MgTb4Ni (F-43m): calculated and measured properties

### Lattice constant a
| source | value | notes |
|---|---|---|
| DFT-PBE | 13.64 Å | calculated |
| experiment | 13.621 Å | X-ray diffraction |